Calculated properties

Calculations on In2PbFeCl6 (R-3, No. 148) ([11-20] axis strained uniaxially by -2.4%) with r2SCAN yield a computed E_gap of 0.77 eV. Calculations on C2H4N2S2 (P21/c, No. 14) with vdW-DF2 yield a computed E_gap of 2.07 eV. Calculations on TaSn2 (P6422, No. 181) with OFR2 yield a computed E_gap of 0.00 eV. With HSE06, we obtain for GaBP2 (P-4m2, No. 115) (cell parameters taken from GaBAs2) a computed E_gap of 1.49 eV. With HISS, we obtain for USiS (P4/nmm) a computed E_gap of 0.00 eV. With HSE06, we obtain for Pt3Si (C2/m) (+1.5% biaxial strain in the (001) plane, other dimensions held) a computed E_gap of 0.00 eV. With HSE12s, we obtain for CsNa2Bi (R3m, No. 160) a computed E_gap of 0.26 eV. Calculations on C4O2Se4 (P21/c, No. 14) (under 1.5 GPa) with rVV10 yield a computed E_gap of 2.10 eV. Calculations on KTaO3 (Pm-3m) (+0.5% biaxial strain in the (110) plane) with PBEsol yield a computed E_gap of 2.05 eV. When KTaO3 (Pm-3m) is measured, the band gap is 3.5 eV (n-type). With HSE06, we obtain for Li3BiSe4 (I4/mmm, No. 139) a computed E_gap of 0.00 eV. With sX-LDA, we obtain for CsLiTeBr4Cl2 (C2, No. 5) a computed E_gap of 3.11 eV. Calculations on SnO (Pmn21, No. 31) ([100], [001] shear strain component = +4.5%) with B3PW91 yield a computed E_gap of 2.52 eV. Measurements on unstrained SnO (P4/nmm) find a band gap of 0.7 eV (indirect, optical absorption). With HSE06, we obtain for Ca3SiO (Imma) (+2% uniaxial strain along [100], other dimensions held) a computed E_gap of 0.57 eV. Measurements on unstrained Ca3SiO (Imma) find a band gap of 0.87 eV (powder, diffuse reflectance). Calculations on Ba2UCuO6 (Fm-3m, No. 225) with PBEsol+U+SOC yield a computed E_gap of 0.00 eV. With HSE06, we obtain for In3Te2 (R-3m, No. 166) a computed E_gap of 0.00 eV. With DD-RSH-CAM+SOC, we obtain for C20H8Br2Mn2O8S2 (P-1) a computed E_gap of 4.71 eV. With DD-RSH-CAM, we obtain for PICl6 (P-421m) a computed E_gap of 5.02 eV. Calculations on C6H14N4O4S2 (P-1, No. 2) (under 2 GPa) with GW (G0W0@HSE06) yield a computed E_gap of 5.76 eV. Calculations on Ni3Cu2 (R-3m, No. 166) with TM yield a computed E_gap of 0.00 eV. Calculations on Mg3Ga2O6 (R3m, No. 160) (cell parameters taken from Mg3In2O6) with r2SCAN+rVV10 yield a computed E_gap of 2.17 eV. With r2SCAN, we obtain for Zr2IrNiGe4 (Pm, No. 6) ([001] axis strained uniaxially by -1.5%) a computed E_gap of 0.00 eV. Calculations on Mn3Si (Fm-3m) (+1% uniaxial strain along [111]) with v2-sregTM yield a computed E_gap of 0.00 eV. In the lab, unstrained Mn3Si (Fm-3m) shows a band gap of 0 eV (metallic, no gap). With evGW0@PBEsol, we obtain for C10H4Cl2N2S (P-1) a computed E_gap of 3.55 eV. Calculations on Ga4Al2N3AsP2 (R3) (+1.6% biaxial strain in the (0001) plane) with PBEsol yield a computed E_gap of 0.00 eV.